zinc-blende SiC
functional: GFN1-xTB (tight binding)
VRH shear modulus G: 137.3 GPa
Young's modulus E in the Hill approximation: 336.7 GPa
energy per atom referenced to the P3m1 structure: -16.79 meV atom⁻¹
Poisson's ratio (Voigt–Reuss–Hill average): 0.226
theoretical Vickers hardness (H$_{v}$, empirical model): 20.74 GPa
experimental value: shear modulus = 192 GPa (zinc blende (3C, beta), quoted earlier experiment), Young's modulus = 470 GPa (sphalerite), Poisson's ratio = 0.17 (β), Vickers hardness = 2500 kgf/mm² (β, pressureless-sintered dense commercial ceramic)

CuVO$_{2}$S in No. 123
functional: MACE-MPA-0 (machine-learned potential)
VRH shear modulus G: 52.12 GPa
Young's modulus E in the Hill approximation: 135.4 GPa
stiffness matrix element C11: 395.9 GPa
stiffness matrix element C12: 44.31 GPa
stiffness matrix element C13: 29.29 GPa
stiffness matrix element C33: 137.6 GPa

MnFePd$_{6}$ in No. 225
functional: PET-OMat-S (machine-learned potential)
VRH shear modulus G: 60.71 GPa
Young's modulus E in the Hill approximation: 160.9 GPa
stiffness matrix element C11: 197.5 GPa
stiffness matrix element C12: 130.8 GPa
stiffness matrix element C44: 90.64 GPa
Poisson's ratio (Voigt–Reuss–Hill average): 0.325

CsRbSnI$_{6}$ in No. 216
functional: PET-OMAD-S+D3(BJ) (machine-learned potential)
VRH shear modulus G: 9.22 GPa
Young's modulus E in the Hill approximation: 23.45 GPa
stiffness matrix element C11: 24.48 GPa
stiffness matrix element C12: 13.38 GPa
stiffness matrix element C44: 12.95 GPa
Poisson's ratio (Voigt–Reuss–Hill average): 0.271

ordered CdSe$_{0.8}$Te$_{0.2}$ in No. 119
functional: Stillinger-Weber (force field)
VRH shear modulus G: 27.71 GPa
Young's modulus E in the Hill approximation: 70.25 GPa
stiffness matrix element C11: 87.39 GPa
stiffness matrix element C12: 26.34 GPa
stiffness matrix element C13: 36.12 GPa
stiffness matrix element C33: 81.60 GPa

MoTaN$_{2}$ in No. 194
functional: MACE-MPA-0 (machine-learned potential)
VRH shear modulus G: 169.2 GPa
Young's modulus E in the Hill approximation: 448.0 GPa
stiffness matrix element C11: 661.9 GPa
stiffness matrix element C12: 318.9 GPa
stiffness matrix element C13: 271.5 GPa
stiffness matrix element C33: 761.9 GPa

RbMnH$_{3}$ in No. 221
functional: SevenNet-0 (machine-learned potential)
VRH shear modulus G: 28.29 GPa
Young's modulus E in the Hill approximation: 67.78 GPa
Poisson's ratio (Voigt–Reuss–Hill average): 0.198
longitudinal acoustic velocity (polycrystalline average): 4.474 km/s
v$_{t}$ (polycrystal): 2.745 km/s
Debye temperature from elastic constants: 386.8 K

MgAl2HfO6 in P-3m1
functional: MACE-MPA-0 (machine-learned potential)
VRH shear modulus G: 62.04 GPa
Young's modulus E in the Hill approximation: 166.0 GPa
stiffness matrix element C11: 254.6 GPa
stiffness matrix element C12: 110.8 GPa
stiffness matrix element C13: 155.7 GPa
stiffness matrix element C33: 186.7 GPa

GaVO$_{4}$ in No. 65
functional: PET-OMat-S (machine-learned potential)
VRH shear modulus G: 100.2 GPa
Young's modulus E in the Hill approximation: 252.0 GPa

ordered Ta$_{0.5}$Nb$_{0.5}$N in No. 44
functional: PET-OMat-S (machine-learned potential)
VRH shear modulus G: 214.6 GPa
Young's modulus E in the Hill approximation: 529.3 GPa
Poisson's ratio (Voigt–Reuss–Hill average): 0.233
longitudinal acoustic velocity (polycrystalline average): 7.368 km/s
v$_{t}$ (polycrystal): 4.346 km/s
Debye temperature from elastic constants: 644.1 K

CoPt$_{2}$Cu in No. 187
functional: PET-OMat-S (machine-learned potential)
VRH shear modulus G: 81.32 GPa
Young's modulus E in the Hill approximation: 214.7 GPa
stiffness matrix element C11: 330.9 GPa
stiffness matrix element C12: 145.1 GPa
stiffness matrix element C13: 127.0 GPa
stiffness matrix element C33: 329.9 GPa

CdHgSSe in Pmm2
functional: LDA
VRH shear modulus G: 15.98 GPa
Young's modulus E in the Hill approximation: 44.15 GPa
Poisson's ratio (Voigt–Reuss–Hill average): 0.382
longitudinal acoustic velocity (polycrystalline average): 3.516 km/s
v$_{t}$ (polycrystal): 1.538 km/s
Debye temperature from elastic constants: 174.4 K

cubic perovskite SrZrO$_{3}$
functional: PBEsol
VRH shear modulus G: 94.64 GPa
Young's modulus E in the Hill approximation: 238.3 GPa
stiffness matrix element C11: 343.5 GPa
stiffness matrix element C12: 75.26 GPa
stiffness matrix element C44: 74.70 GPa
experimental value: SrZrO3 (perovskite, Pnma): Young's modulus = 170 GPa

InTe in No. 12
functional: PET-MAD-S 1.6+D3(BJ) (machine-learned potential)
remark: doubtful: it relaxed to a cell whose proportions differ from the given one's by over 8%
VRH shear modulus G: 14.32 GPa
Young's modulus E in the Hill approximation: 35.75 GPa
Poisson's ratio (Voigt–Reuss–Hill average): 0.248

ordered PdGe$_{0.5}$Si$_{0.5}$ in No. 11
functional: SevenNet-0 (machine-learned potential)
VRH shear modulus G: 20.96 GPa
Young's modulus E in the Hill approximation: 59.36 GPa

Cu3Au-type TiPt$_{3}$, in the VPt$_{3}$ lattice
functional: MACE-MPA-0 (machine-learned potential)
VRH shear modulus G: 120.4 GPa
Young's modulus E in the Hill approximation: 314.7 GPa
stiffness matrix element C11: 398.6 GPa
stiffness matrix element C12: 207.9 GPa
stiffness matrix element C44: 140.8 GPa
Poisson's ratio (Voigt–Reuss–Hill average): 0.307

TlInTe$_{5}$ in No. 5
functional: PBEsol
VRH shear modulus G: 14.06 GPa
Young's modulus E in the Hill approximation: 33.91 GPa
largest normal-mode wavenumber at the simulation cell's Brillouin-zone center: 180.3 cm-1
E$_{rel}$ (reference: I$\bar{4}$ ordering, 100% unlike pairs): -1.249 meV atom⁻¹

Co$_{3}$CuTe$_{4}$ in No. 10
functional: MACE-MPA-0 (machine-learned potential)
VRH shear modulus G: 33.10 GPa
Young's modulus E in the Hill approximation: 87.99 GPa
Poisson's ratio (Voigt–Reuss–Hill average): 0.329
longitudinal acoustic velocity (polycrystalline average): 3.948 km/s
v$_{t}$ (polycrystal): 1.993 km/s
Debye temperature from elastic constants: 250.6 K

Sn2TeS in P4/mmm, on the lattice of Pb2TeS
functional: rev-vdW-DF2
VRH shear modulus G: 23.66 GPa
Young's modulus E in the Hill approximation: 56.97 GPa
stiffness matrix element C11: 63.17 GPa
stiffness matrix element C12: 28.95 GPa
stiffness matrix element C13: 5.16 GPa
stiffness matrix element C33: 83.64 GPa

ordered HgSe$_{0.5}$Te$_{0.5}$ in No. 160
functional: PET-OMat-S (machine-learned potential)
VRH shear modulus G: 14.39 GPa
Young's modulus E in the Hill approximation: 38.13 GPa
stiffness matrix element C11: 59.45 GPa
stiffness matrix element C12: 26.38 GPa
stiffness matrix element C13: 22.39 GPa
stiffness matrix element C33: 65.17 GPa

PdCuSn2 in Pnnm
functional: MACE-MPA-0 (machine-learned potential)
VRH shear modulus G: 25.39 GPa
Young's modulus E in the Hill approximation: 69.18 GPa

InAlSe$_{3}$ in No. 155
functional: MACE-MPA-0 (machine-learned potential)
VRH shear modulus G: 18.62 GPa
Young's modulus E in the Hill approximation: 50.74 GPa
stiffness matrix element C11: 93.43 GPa
stiffness matrix element C12: 58.32 GPa
stiffness matrix element C13: 38.41 GPa
stiffness matrix element C33: 97.11 GPa

NaAsF$_{6}$ in No. 225
functional: PBE
VRH shear modulus G: 7.56 GPa
Young's modulus E in the Hill approximation: 20.54 GPa
stiffness matrix element C11: 59.31 GPa
stiffness matrix element C12: 6.45 GPa
stiffness matrix element C44: 2.09 GPa

BaIrO3 in Pm-3m
functional: CHGNet 0.3.0 (machine-learned potential)
VRH shear modulus G: 37.08 GPa
Young's modulus E in the Hill approximation: 103.7 GPa
stiffness matrix element C11: 204.1 GPa
stiffness matrix element C12: 152.5 GPa
stiffness matrix element C44: 47.26 GPa
Poisson's ratio (Voigt–Reuss–Hill average): 0.398